Calculated properties

With HSEsol, we obtain for TaAs2 (tantalum diarsenide) (C2/m, No. 12) (-0.8% biaxial strain in the (010) plane) a calculated energy band gap of 0.00 eV.
With PBE, we obtain for LaAlO3 (Imma) (on the lattice of LaCoO3) a calculated energy band gap of 3.72 eV. Experimentally, unstrained LaAlO3 (amorphous) has a band gap of 5.6 eV.
With revPBE, we obtain for ScAlO3 (scandium aluminate) (R3c, No. 161) a calculated energy band gap of 4.79 eV.
With LAK, we obtain for the magnesium manganese germanide MgMnGe (P4/nmm, No. 129) (-2.25% uniaxial strain along [001]) a calculated energy band gap of 0.00 eV.
With HSEsol, we obtain for the hafnium zirconium titanium sulfide Hf2ZrTiS8 (P-42m, No. 111) (at 5 GPa) a calculated energy band gap of 1.35 eV.
With HSE06@PBE, we obtain for HgAl2S4 (I-4) (on the lattice of HgGa2S4) a calculated energy band gap of 3.11 eV.
With PW91, we obtain for Ti2VPtAl4 intermetallic (Pmmm, No. 47) (at 4 GPa) a calculated energy band gap of 0.00 eV.
Calculations on HfTiCl8 (P2) with HSE06 yield a calculated energy band gap of 3.65 eV.
With r2SCAN, we obtain for Cl2MgN2Ni (Amm2, No. 38) a calculated energy band gap of 0.00 eV.
Calculations on HfSe2Te2Zr (Pm, No. 6) with r2SCAN yield a calculated energy band gap of 0.00 eV.
Calculations on HILi2O (Pnma, No. 62) (+3.6% shear strain between [100] and [010]) with PBE0@PBE yield a calculated energy band gap of 6.06 eV.
With PBEsol, we obtain for rhombohedral nickel trifluoride (R-3c, No. 167) a calculated energy band gap of 0.00 eV.
With PBE+D3(BJ), we obtain for the tantalum molybdenum selenide TaMo3Se8 (P-6m2, No. 187) (+1.6% biaxial strain in the (0001) plane, other dimensions held) a calculated energy band gap of 0.00 eV.
Calculations on GaSb (gallium antimonide) with PBE0 yield a calculated energy band gap of 0.96 eV. As measured, it has a band gap of 0.67 eV (zincblende, 300 K).
With HSE06@PBE, we obtain for the indium gallium aluminum phosphide InGaAlP3 (P3m1, No. 156) (-3% biaxial strain in the (0001) plane) a calculated energy band gap of 1.72 eV.
With mBJ, we obtain for Ge2N4Si (Cc, No. 9) a calculated energy band gap of 3.50 eV.
Calculations on WC-type molybdenum phosphide (-1.5% biaxial strain in the (0001) plane, other dimensions held) with PBE+D2 yield a calculated energy band gap of 0.00 eV. As measured, unstrained MoP (P-6m2) has a band gap of 0 eV (a metal, no gap).
Calculations on As2NiO6 (P-31m, No. 162) with HSE03 yield a calculated energy band gap of 3.75 eV.
Calculations on Cd3SeTe2 (Imm2, No. 44) (+1.5% biaxial strain in the (010) plane) with HSE06@PBE yield a calculated energy band gap of 1.14 eV.
Calculations on MnS (R-3m) (+1.2% biaxial strain in the (0001) plane) with LDA (remark: doubtful: the gap is so narrow that the bands may be crossed or inverted) yield a calculated energy band gap of 0.14 eV.
Calculations on the cadmium mercury zinc sulfide CdHg2ZnS4 (Amm2, No. 38) with PBE0 yield a calculated energy band gap of 2.08 eV.
Calculations on ordered Cd0.25Zn0.75O (P1, No. 1) with HSE06@PBE yield a calculated energy band gap of 1.95 eV. In experiments on Cd0.25Zn0.75O (alloy, P63mc), the band gap is 2.46 eV (film, near-band-edge luminescence).
With PBE, we obtain for the cobalt ruthenium nickel germanide CoRuNi2Ge4 (Pm, No. 6) (+1.2% uniaxial strain along [010]) a calculated energy band gap of 0.00 eV.
With HSE06, we obtain for the yttrium scandium chloride YScCl6 (R3, No. 146) a calculated energy band gap of 5.50 eV.
Calculations on AlGaAs2 (Cm) (Cm order with 44% unlike pairs) with PBE yield a calculated energy band gap of 0.92 eV.
With GW (G0W0 from PBE), we obtain for GaN (gallium(III) nitride) (at 10 GPa) a calculated energy band gap of 3.27 eV. In experiments on GaN (wurtzite, P63mc) at ambient pressure, the band gap is 3.4 eV (optical).
With r2SCAN, we obtain for the strontium bismuth tantalum oxide Sr2BiTaO6 (R-3, No. 148) (+3% biaxial strain in the (0001) plane) a calculated energy band gap of 2.56 eV.
Calculations on CGe2O8Sn (Cmm2, No. 35) with PBEsol yield a calculated energy band gap of 0.78 eV.
With PBE0@PBE, we obtain for MgZnHfSiO6 (R3) a calculated energy band gap of 6.50 eV.
Calculations on the potassium silver aluminum fluoride KAgAlF5 (Pmmm, No. 47) with rSCAN yield a calculated energy band gap of 3.72 eV.
With LAK, we obtain for a sheet of BiSbCl6 a calculated energy band gap of 3.36 eV.
Calculations on the sodium barium bismuth oxide NaBa4Bi3O (I4/mcm, No. 140) (+2% uniaxial strain along [001]) with LDA yield a calculated energy band gap of 0.26 eV.